Calculated properties

formula & symmetry & system & functional & remark & result & experiment \\
\hline
CsRbZn$_2$Br$_6$ & P$\bar{6}$m2, hexagonal & - & HSE06@PBE & - & computed band gap 4.44 eV & - \\
fluorite-type Al$_2$Cu & - & neutral $\mathrm{Al_{Cu}}$ center, 24-site supercell, μ_Al at the Al-rich limit & PET-OMat-S (machine-learned potential) & - & defect formation energy 0.53 eV & - \\
Ti4InAlC2 & P-6m2 & - & PBE & - & lattice constant a 3.106 Å; lattice constant c 13.97 Å & - \\
PbSbAsO6 & P-31c & - & r2SCAN & doubtful: it includes the strain energy of another functional's geometry & energy of formation -1.52 eV per atom & - \\
AlIn$_2$Ga$_5$As$_8$ & Cm, monoclinic & - & MACE-MPA-0 (machine-learned potential) & - & longitudinal speed of sound in a polycrystal 4.396 km/s; transverse speed of sound in a polycrystal 2.343 km/s; elastic Debye temperature 266.2 K & - \\
Si3GeSn2 & P3m1 & - & rev-vdW-DF2 & doubtful: it includes the strain energy of another functional's geometry & energy of formation 0.19 eV per atom & - \\
IrPt$_3$Si$_4$ & Pm, monoclinic & $\mathrm{Ga_{Si}}$ center (site 1 of 4), 6.25% Ga doping & r2SCAN & - & density of states within about 0.4 eV of the Fermi level 0.203 states/eV per atom & - \\
LiH & Fm$\bar{3}$m, cubic & - & r2SCAN+D4 & - & bulk modulus 36 GPa & bulk modulus 32.35 GPa (from measured elastic constants) \\
InGa$_2$AlO$_6$ & Cm, monoclinic & - & r2SCAN & - & computed band gap 2.95 eV & - \\
MgSb2O6 & P42/mnm & neutral Sb vacancy, 36-atom cell, from the pure elements & LDA & doubtful: it includes the strain energy of another functional's geometry & defect formation energy 14.48 eV & - \\
Co & Fm-3m & Ru substituting for Co, 12.5% Ru & LAK & - & density of states within about 0.4 eV of the Fermi level 0.565 states/eV per atom; spin polarisation near the Fermi level -51.13 %; net spin moment of the cell 14.76 μB; largest spin moment on one atom 1.986 μB & - \\
(110) chalcopyrite CdGeAs$_2$ surface & - & d$_{slab}$ = 8.4 Å & PBE & - & electron affinity 4.34 eV & - \\
NiCu2 & Immm & (100) surface, 5.0 Å film & PET-OMat-S (machine-learned potential) & - & surface energy 1.96 J/m² & - \\
(001) PtCu$_2$Al$_2$ surface & C2/m, monoclinic & d$_{slab}$ = 4.5 Å & r2SCAN & doubtful & density of states within about 0.2 eV of the Fermi level 0.431 states/eV per atom & - \\
MgCdZn$_3$O$_5$ & Cm, monoclinic & - & MACE-MPA-0 (machine-learned potential) & - & transverse speed of sound in a polycrystal 2.611 km/s; elastic Debye temperature 370.6 K & - \\
(11$\bar{2}$0) WSi$_3$C$_4$ surface & P3m1, trigonal & d$_{slab}$ = 6.2 Å & PET-MAD-S 1.6 (machine-learned potential) & - & surface energy 2.58 J/m² & - \\